DFT results

Calculations on LiF (Fm-3m) with RPBE+D3 (remark: without LO-TO splitting) yield a highest zone-center phonon frequency of 250 cm⁻¹. Experiment gives it a highest zone-centre phonon of 305.2 cm⁻¹. Calculations on SnTa (P6_3mc) with DFT (PBEsol) yield a volume of 23.6 Å³ per atom. With DFT-LDA, we obtain for Sn8Pb2Se5Te5 (Cm) (-2.4% (001) biaxial strain) an energy relative to the unstrained cell of 8.927 meV/atom and a mean in-plane stress, positive in tension of -2.219 GPa. Calculations on Cd5S2Se2Te (I-4m2) (+0.75% (100) biaxial strain) with DFT-LDA yield a volume of 27.3 Å³ per atom.